Computed values

AlTiTaO₆ (#3) / r2SCAN / volume: 10 Å³/atom
OsSBr₇ (#8) / r2SCAN+rVV10 / volume: 30 Å³/atom
ZrCl₃ (#151) / r2SCAN+rVV10 / volume: 24 Å³/atom [measured: ZrCl3 (C2/m): volume 40.84 Å³/atom (diffraction)]
Be₃(SO₄)₂Cl₂ (#20) / HSE06 / volume: 18 Å³/atom
ScRhB (P-62m) / r2SCAN / volume: 13 Å³/atom
KMnFeP2 (P42/mmc) / r2SCAN+rVV10 / volume: 20 Å³/atom
FeAuF₆ (#148) / r2SCAN+U / volume: 13 Å³/atom
NaSiO(AsO₄) (#15) / r2SCAN / volume: 10 Å³/atom